Calculated properties

Measurements on Sb (R-3m) find a highest zone-centre phonon of 150 cm⁻¹ (at room temperature, by Raman spectroscopy, on crystalline antimony of 99.999% purity). PBE+D3 predicts that rhombohedral Sb (+2.4% biaxial strain in the (0001) plane, other dimensions held) (remark: without LO-TO splitting) has a highest phonon wavenumber at q = 0 (without LO–TO splitting) of 141 cm⁻¹.
optB88-vdW predicts that WSeTe in R3m, No. 160 has an atomic volume of 24 Å3/atom.